DFT results

At the DFT (PBE) level, In2AlAs3 in I-4m2 (-3.6% biaxial strain in the (110) plane) (remark: without LO-TO splitting) shows a highest Γ-point phonon frequency of 338 cm⁻¹. According to SevenNet-0+D3(BJ) (machine-learned potential), CSi3O8 in Cmmm (remark: without LO-TO splitting) has a highest Γ-point phonon frequency of 1041 cm⁻¹. At the DFT (PBEsol) level, AlRh2 in I4/mmm (remark: without LO-TO splitting) shows a highest Γ-point phonon frequency of 346 cm⁻¹. According to MACE-MPA-0 (machine-learned potential), Al4N5Y in C2/m (remark: without LO-TO splitting) has a highest Γ-point phonon frequency of 723 cm⁻¹. According to PET-OMAD-S (machine-learned potential), Ag2Cd in I4/mmm ((001) in-plane biaxial strain of -1.5%) (remark: without LO-TO splitting) has a highest Γ-point phonon frequency of 138 cm⁻¹. At the DFT (PBEsol) level, rhombohedral antimony (under biaxial strain of +2% in the (0001) plane, other dimensions fixed) (remark: without LO-TO splitting) shows a highest Γ-point phonon frequency of 135 cm⁻¹. In the lab, unstrained Sb (rhombohedral beta-phase (grey arsenic type), R-3m) shows a highest zone-centre phonon of 149.2 cm⁻¹ (Raman spectroscopy). At the DFT (PBE) level, BiCl2CuS in Cmcm (remark: without LO-TO splitting) shows a highest Γ-point phonon frequency of 310 cm⁻¹. At the PET-OMat-S (machine-learned potential) level, AlGaInSb3 in Imm2 (remark: without LO-TO splitting) shows a highest Γ-point phonon frequency of 306 cm⁻¹. At the DFT (PBEsol) level, AsInPSb in Pmm2 (in the unit cell of InGaPAs) (remark: without LO-TO splitting) shows a highest Γ-point phonon frequency of 355 cm⁻¹. According to DFT (r2SCAN), La2S2Te in P-3m1 (remark: without LO-TO splitting) has a highest Γ-point phonon frequency of 249 cm⁻¹. At the DFT (PBE) level, Sr2ScTaO6 in Pmm2 (remark: without LO-TO splitting) shows a highest Γ-point phonon frequency of 773 cm⁻¹. According to PET-MAD-S 1.6 (machine-learned potential), Pt2Si3 in P63/mmc ((0001) in-plane biaxial strain of +1.6%) (remark: without LO-TO splitting) has a highest Γ-point phonon frequency of 333 cm⁻¹. According to DFT (PBE), CdH4Pb in P4/mmm (remark: without LO-TO splitting) has a highest Γ-point phonon frequency of 920 cm⁻¹. At the PBE+D3(BJ) level, monoclinic indium monoselenide ((001) in-plane biaxial strain of +1.2%) (remark: without LO-TO splitting) shows a highest Γ-point phonon frequency of 206 cm⁻¹. Experiment gives unstrained InSe (gamma (layered), R3m) a highest zone-centre phonon of 227 cm⁻¹ (Raman). At the PET-OMAD-S+D3(BJ) (machine-learned potential) level, KS3Ta in R3c (remark: doubtful; without LO-TO splitting) shows a highest Γ-point phonon frequency of 506 cm⁻¹. At the DFT (r2SCAN) level, D022 vanadium trialuminide in I4/mmm ((001) in-plane biaxial strain of +2.4%) (remark: without LO-TO splitting) shows a highest Γ-point phonon frequency of 365 cm⁻¹. At the MACE-MPA-0 (machine-learned potential) level, In2N3Y in P-3m1 (remark: without LO-TO splitting) shows a highest Γ-point phonon frequency of 493 cm⁻¹. According to DFT (PBEsol), AlIn2O6Y in R3 (remark: without LO-TO splitting) has a highest Γ-point phonon frequency of 638 cm⁻¹. At the PET-OMAD-S+D3(BJ) (machine-learned potential) level, Al5As6In2P in Cm (remark: without LO-TO splitting) shows a highest Γ-point phonon frequency of 418 cm⁻¹. At the rVV10 level, hexagonal GST-147 in P-3m1 (remark: without LO-TO splitting) shows a highest Γ-point phonon frequency of 159 cm⁻¹. At the MACE-MPA-0 (machine-learned potential) level, BaO6PbSn2 in I-42m (remark: without LO-TO splitting) shows a highest Γ-point phonon frequency of 650 cm⁻¹. According to DFT (r2SCAN), a sheet of WAsBr (+0.5% biaxial strain in its plane) (remark: without LO-TO splitting) has a highest Γ-point phonon frequency of 278 cm⁻¹. According to DFT (PBE), silicon-II (-1.2% uniaxial strain parallel to [110]) (remark: without LO-TO splitting) has a highest Γ-point phonon frequency of 344 cm⁻¹. Measurements on unstrained Si (Fd-3m) find a highest zone-centre phonon of 520 cm⁻¹ (Raman scattering). According to DFT (LDA), BaFCl in F-43m (at 4 GPa) (remark: without LO-TO splitting) has a highest Γ-point phonon frequency of 247 cm⁻¹. At the SCAN level, alpha-tin (remark: without LO-TO splitting) shows a highest Γ-point phonon frequency of 182 cm⁻¹. Measurements on Sn (alpha-Sn, diamond structure, Fd-3m) find a highest zone-centre phonon of 197 cm⁻¹ (film, Raman spectroscopy). According to DFT (r2SCAN), rocksalt lanthanum antimonide in Fm-3m (under biaxial strain of +1.5% in the (001) plane, other dimensions fixed) (remark: without LO-TO splitting) has a highest Γ-point phonon frequency of 119 cm⁻¹. At the DFT (PBEsol) level, ordered Ga0.75Al0.25As in I-42m (under biaxial strain of +1.5% in the (100) plane, other dimensions fixed) (remark: without LO-TO splitting) shows a highest Γ-point phonon frequency of 342 cm⁻¹. According to MACE-MPA-0 (machine-learned potential), AuZn3 in P-6m2 (remark: without LO-TO splitting) has a highest Γ-point phonon frequency of 174 cm⁻¹. At the MACE-MPA-0 (machine-learned potential) level, C2Cr6GeZn in P4/mmm (remark: without LO-TO splitting) shows a highest Γ-point phonon frequency of 671 cm⁻¹. According to PBE+D3(BJ), AlSb in F-43m (-2.4% uniaxial strain along [110]) (remark: without LO-TO splitting) has a highest Γ-point phonon frequency of 323 cm⁻¹. In experiments on unstrained AlSb (F-43m), the highest zone-centre phonon is 319 cm⁻¹ (infrared reststrahlen reflectivity). At the PET-MAD-S 1.6 (machine-learned potential) level, ordered NbMoGe0.5Si3.5 in P4mm (remark: without LO-TO splitting) shows a highest Γ-point phonon frequency of 413 cm⁻¹. At the DFT (PBE) level, B1 lead(II) selenide ((111) in-plane biaxial strain of +1%) (remark: without LO-TO splitting) shows a highest Γ-point phonon frequency of 33 cm⁻¹. When unstrained PbSe (NaCl type, Fm-3m) is measured, the zone-centre TO phonon is 44 cm⁻¹ (77 K).